Task: estimate the DFT (PBE) result for hexagonal perovskite RbNiCl₃.
Answer: largest local spin magnetic moment μ_spin 1.422 Bohr magnetons
In experiments on it, the ordered moment is 1.3 μB (for Ni, extrapolated to 0 K, neutron diffraction).

Q: What does r2SCAN meta-GGA give for Si incorporated on the As sublattice (Si_As) in InAlAsBi (R3m) (on 1 of 7 sublattice sites)?
A: The lattice parameter a is 4.390 Å, the cell parameter along the c axis is 21.70 Å, the mean distance between the dopant and its 4 nearest neighbours is 2.546 Å and the change in average atomic volume is -0.267 %.

Q: What does HSE06@PBE give for chalcopyrite BeSnP₂?
A: The calculated electronic band gap is 1.5 eV.

Task: estimate the DFT (PBE) result for a neutral Mo vacancy defect (Vac_Mo) in HfMoN₂ (P6̄m2) (36-atom host supercell).
Answer: density of states N(E) averaged over approximately E_F ± 0.4 eV 0.352 states/eV per atom

Task: estimate the DFT-LDA result for the (112̄0) Ba₂Li₂CS surface (P6̄m2) (8.3 Å slab).
Answer: electron affinity χ 2.3 eV

Q: What does DFT (PBE) give for Cu substituting for Si (next to 5 Si, 3 Ti and 2 V) in Ti2V2GeSi7 (C2) (14.3% Cu)?
A: The density of states N(E) averaged over approximately E_F ± 0.4 eV is 0.530 states/eV per atom.

Q: What does PET-OMat-S (machine-learned potential) give for ordered PbTe₀.₇₅S₀.₂₅ (Pm3̄m)?
A: The volume per atom is 34 A^3/atom.

Task: estimate the DFT (PBE) result for In2TeSe (P4/mmm).
Answer: density of states N(E) averaged over approximately E_F ± 0.4 eV 0.444 states/eV per atom

Q: What does DFT (PBE) give for ordered YTa₀.₅Nb₀.₅O₄ (C222) (remark: doubtful)?
A: The conduction-band effective mass is 0.50 m_e.

Q: What does r2SCAN+rVV10 give for a (112̄0)-cut slab of ordered Ga₀.₅Al₀.₅N (ca. 8 Å thick)?
A: The calculated minimum vertical band gap is 2.434 eV.

Task: estimate the DFT-LDA result for the (100) surface of SiGeO4 (P21) (4.4 Å film).
Answer: electron affinity χ 4.7 eV

Task: estimate the DFT (PBE) result for S incorporated on the Cl sublattice (S_Cl) in PbFCl-type LaOCl (on 1 of 16 sublattice sites).
Answer: total spin magnetic moment of the cell 1 Bohr magnetons and largest local spin magnetic moment μ_spin 0.621 Bohr magnetons

Task: estimate the DFT (PBE) result for CaFe₂As₂ (Fmmm) (remark: doubtful).
Answer: volume per atom 17 A^3/atom

Task: estimate the DFT (PBEsol) result for the (112̄0) Ga₃P₂As surface (P3m1) (7.8 Å slab).
Answer: electron affinity χ 4.2 eV

Q: What does RPBE give for fcc Co?
A: The magnetic moment is 1.7 μ_B/atom.
Measurements on it find a saturation moment per atom of 1.7 μB (close-packed cubic).

Q: What does DFT (PBE) give for Ga5P3NAs (Cm)?
A: The ΔH_f is -0.3 eV atom⁻¹.

Task: estimate the AM05 result for the (010) CoNiGeSi surface (Pmn2₁) (16.0 Å slab).
Answer: density of states N(E) averaged over approximately E_F ± 0.2 eV 0.674 states/eV per atom

Task: estimate the DFT (PBE) result for AgCuNiSn (Pmn21) (remark: doubtful: it includes the strain energy of another functional's geometry).
Answer: ΔH_f 0.0 eV atom⁻¹

Q: What does DFT (PBE) give for the (110) SnS₂ surface (I4̄2d) (13.0 Å slab)?
A: The mean NN distance is 2.385 Å, the film thickness (nucleus to nucleus) is 12.71 Å and the separation of the closest pair of atoms is 2.228 Å.

Q: What does MACE-MPA-0 (machine-learned potential) give for ordered Zn₀.₇₅Cd₀.₂₅Te (P6₃mc)?
A: The volume per atom is 32 A^3/atom.

Q: What does DFT (PBEsol) give for the (112̄0) InAlCTe surface (R3m) (5.4 Å slab)?
A: The electron work function is 4.3 eV.

Task: estimate the rev-vdW-DF2 result for a neutral Bi vacancy defect (Vac_Bi) in SnBiSbTe₄ (R3m) (28-atom host supercell).
Answer: calculated widest band gap in the vicinity of the Fermi level 0.443 eV and calculated E_gap (HOMO-LUMO) 0.000 eV

Task: estimate the DFT-LDA result for a sheet of GeBi2Te4 (R3m) (2 layers) (remark: doubtful).
Answer: electron work function 4.4 eV

Task: estimate the DFT (PBE) result for neutral interstitial Li (Liᵢ) in L11 AgSbTe₂ (vs. pure elements, 28 atoms/cell).
Answer: formation energy -0.6 eV

Task: estimate the PBE0@PBE result for the (001) rutile SnO₂ surface (4.8 Å slab).
Answer: calculated electronic band gap 2.8 eV
When bulk SnO2 (tetragonal, P42/mnm) is measured, the band gap is 3.6 eV.

Q: What does DFT (PBE) give for Zn incorporated on the Al sublattice (Zn_Al) (6-fold site) in delta-Pd₂Al₃ (P3̄m1) (on 1 of 18 sublattice sites)?
A: The energy of substitution is 0.6 eV.

Q: What does DFT-LDA give for a sheet of Bi2Sb2STe5 (Pm) (1 layer) (remark: doubtful: it includes the strain energy of another functional's geometry)?
A: The ΔH_f is -0.1 eV atom⁻¹.

Q: What does DFT (PBEsol) give for TiAuCu₂ (P4/mmm)?
A: The magnetic moment is 0.1 μ_B/atom.

Task: estimate the r2SCAN meta-GGA result for a neutral P vacancy defect (Vac_P) in chalcopyrite-type ZnGeP₂ (32-atom host supercell).
Answer: total spin magnetic moment of the cell 0.920 Bohr magnetons and largest local spin magnetic moment μ_spin 0.121 Bohr magnetons

Q: What does r2SCAN+rVV10 give for trirutile Fe₂TeO₆ (remark: doubtful: the cell isn't fully relaxed)?
A: The density of states N(E) averaged over approximately E_F ± 0.4 eV is 0.340 states/eV per atom, the degree of spin polarisation around E_F is 3.58 % and the largest local spin magnetic moment μ_spin is 2.979 Bohr magnetons.
As measured, it has an ordered moment of 4.35 μB (for Fe, 3 K, neutron powder diffraction).

Task: estimate the r2SCAN meta-GGA result for In incorporated on the Ga sublattice (In_Ga) in A15 Nb₃Ga (on 1 of 8 sublattice sites).
Answer: density of states N(E) averaged over approximately E_F ± 0.4 eV 1.140 states/eV per atom

Q: What does rVV10 give for Pt2TeS3 (P-3m1)?
A: The ΔH_f is -0.4 eV atom⁻¹.